First-principles data

compound  space group  case  functional  θ_D^el [K]  expt.
CaSrHf2O6  Pmm2, no. 25  -  DFT-PBE  397.0  -
Ag2ZnSnS4  Pmn21  -  DFT-r2SCAN  227.0  -
PdCd  P-6m2  -  DFT-PBE  220.2  -
Ga3As2Sb  Imm2, no. 44  -  PET-OMat-S (machine-learned potential)  290.7  -
PdTe2  P-3m1  -  PBE+D3(BJ)  225.1  Debye temperature 207 K (CdI2-type 1T, single crystal, calorimetric, specific heat)
wurtzite ZnO  -  -  MACE-MPA-0+D3(BJ) (machine-learned potential)  386.7  Debye temperature 419 K (298 K, from elastic constants, sound velocities)
Au2ScGaSe4  P-3m1, no. 164  -  r2SCAN+D3(BJ)  170.4  -
Al4PAs2Sb  P3m1, no. 156  -  DFT-r2SCAN  390.4  -
TiTaC2  P4/mmm, no. 123  -  DFT-PBE  702.6  -
Be3ZnSSe3  R3m, no. 160  -  DFT-PBE  419.4  -
NaLiTa2O6  R3  -  DFT-PBE  466.9  -
Li7Ge2  Cmmm, no. 65  in the Li7Sn2 lattice  DFT-PBE  341.9  -